Computed values

formula, symmetry, system, method, remark, result, experimental value
rhombohedral HfPbSi4N8, No. 160, -, PET-MAD-S 1.6 (machine-learned potential), -, atomic volume 10.5 Å^3/atom, -
monoclinic In2Al2PAs3, No. 8, "(010)-oriented surface, 10.3 Å thick film", PBEsol, -, average nearest-neighbor distance ⟨d_NN⟩ 2.449 Å; geometric slab thickness excluding atomic radii 8.960 Å; minimum nearest-neighbour distance 2.342 Å, -
hexagonal niobium molybdenum nitride NbMoN2, No. 194, -, MACE-MPA-0 (machine-learned potential), -, K_0 395 GPa, -
NaAlSi2O6 jadeite, -, -, r²SCAN, -, theoretical energy gap 6.23 eV, -
SnTiO4, I41md, "(110) surface, 9.5 Å film", PET-OMAD-S (machine-learned potential), -, specific surface energy 1.00 J/m2, -
wurtzite CdTe, No. 186, -, r²SCAN, -, atomic volume 35.3 Å^3/atom, CdTe (F-43m): volume = 34.01 Å³/atom (diffraction)
2H-WS2, No. 194, "ultrathin sheet, 5-layer", HSE06@PBE, -, E_vac − E_VBM 5.33 eV, "WS2 (R3m): ionisation energy = 5.74 eV (film, 1 layer)"
monoclinic Bi2Sb2S3Te3, No. 8, -, r2SCAN+D3(BJ), doubtful: it includes the strain energy of another functional's geometry, ΔH_f -0.24 eV per atom, -
orthorhombic W-Mo compound WMo2, No. 69, "(001)-oriented surface, 6.7 Å thick film", PBEsol, -, average nearest-neighbor distance ⟨d_NN⟩ 2.656 Å; geometric slab thickness excluding atomic radii 4.286 Å; minimum nearest-neighbour distance 2.656 Å, -
orthorhombic W2MoGe2Si4, No. 44, "(110)-oriented surface, 9.3 Å thick film", r²SCAN, -, WF 4.67 eV, -
triclinic H2CuSO5, No. 2, -, PBE+D3(BJ), -, unit cell dimension a 5.014 Å; b-axis length 5.226 Å; lattice parameter c 7.647 Å; crystallographic density D_x 3.287 g/cc; average nearest-neighbor distance ⟨d_NN⟩ 1.377 Å; average interlayer spacing 4.894 Å, "a = 5.028, b = 5.15, c = 7.561 Å (single crystal, 100 K, single-crystal X-ray diffraction, on the paper's own axes)"
monoclinic lutetium tantalum oxide LuTaO4, No. 7, "(010)-oriented surface, 5.1 Å thick film", PBE, -, conduction band minimum below the vacuum level 3.55 eV, -
monoclinic gallium aluminum phosphide GaAl3P4, No. 9, -, LDA, -, atomic volume 20.1 Å^3/atom, -
cubic cesium titanium chloride Cs2TiCl6, No. 225, -, PET-MAD-S 1.6 (machine-learned potential), -, ΔH_f -2.17 eV per atom, formation enthalpy = -1797 kJ/mol
ZnSnI2Br4, -, ultrathin sheet, PBEsol, -, E_vac − E_VBM 6.61 eV, -
β-Si3N4, -, "Si-site Al, sublattice concentration 1/12", LDA, "doubtful: the moment doesn't fit the electron count, so bands are partly filled on this k-mesh", cell spin magnetic moment 0.761 Bohr magnetons; maximum site-projected spin moment 0.121 Bohr magnetons, -
Cs4Cl3Br, Pmmm, "Se substituting for Br, 1 in 4", MACE-MPA-0+D3(BJ) (machine-learned potential), -, substitutional energy 2.97 eV, -
Au, I4/mmm, "(100) surface, 11.9 Å film", PBE, doubtful: it includes the strain energy of another functional's geometry, specific surface energy 0.93 J/m2, Au (Fm-3m): mean surface energy = 1.4 J/m² (solid-vapor)
L12 Cu3Au, No. 221, "neutral vacancy on the Au sublattice, 32-atom simulation cell", PBEsol, -, density of states within about 0.4 eV of the Fermi energy 0.292 states/eV per atom, -
Ti3MoAl8, Imm2, -, r²SCAN, -, unit cell dimension a 3.911 Å; b-axis length 3.934 Å; lattice parameter c 24.15 Å, -
MgCdZn6O8, Cm, -, r²SCAN, -, average distance between Cd and its 4 nearest neighbours 2.164 Å; average distance between Mg and its 4 nearest neighbours 1.973 Å, -
C15 HfW2, -, "W-site Re, sublattice concentration 1/16", optB88-vdW, -, density of states within about 0.4 eV of the Fermi energy 0.450 states/eV per atom, -
SnPtS4, Imma, "(110) surface, 7.6 Å film", PBE, -, E_vac − E_VBM 5.74 eV, -
cubic aluminum nitride AlN, No. 216, "(110)-oriented surface, 20.1 Å thick film", r²SCAN, -, average nearest-neighbor distance ⟨d_NN⟩ 1.868 Å; geometric slab thickness excluding atomic radii 18.50 Å; minimum nearest-neighbour distance 1.779 Å, -
CuNi2I6, C2/m, "sheet, 2 layers", r2SCAN+rVV10, not the ground state, DOS(E_F) 0.539 states/eV per atom; spin polarisation of the electronic states near the Fermi level 7.43 %; maximum site-projected spin moment 1.365 Bohr magnetons, -
tetragonal iron oxide FeO, No. 131, "(101)-oriented surface, 9.9 Å thick film", PBE, not the ground state, WF 4.97 eV, "FeO (NaCl type, Fm-3m): work function = 3.85 eV"
orthorhombic osmium selenide OsSe2, No. 58, "(010)-oriented surface, 14.9 Å thick film", r²SCAN, -, conduction band minimum below the vacuum level 5.04 eV, -
rhombohedral K-Ba-Sr compound K2Ba3Sr3, No. 160, -, PET-OMAD-S (machine-learned potential), -, atomic volume 59.4 Å^3/atom, -
orthorhombic platinum palladium silicide Pt3PdSi2, No. 21, "Pd-site Au, sublattice concentration 1/4", PBE, -, density of states within about 0.4 eV of the Fermi energy 0.307 states/eV per atom, -
BiSbOS2, -, ultrathin sheet, PBEsol+D3(BJ), doubtful: it includes the strain energy of another functional's geometry, ΔH_f -0.55 eV per atom, -
trigonal cadmium mercury zinc sulfide CdHgZn2S4, No. 156, -, PBEsol, -, elastic-constant Debye temperature T_D 245.9 K, -
monoclinic indium aluminum arsenide In2Al3As5, No. 5, "neutral In on the As site (site 3 of 3), 40-atom simulation cell", r²SCAN, doubtful, cell spin magnetic moment 2 Bohr magnetons; maximum site-projected spin moment 0.167 Bohr magnetons, -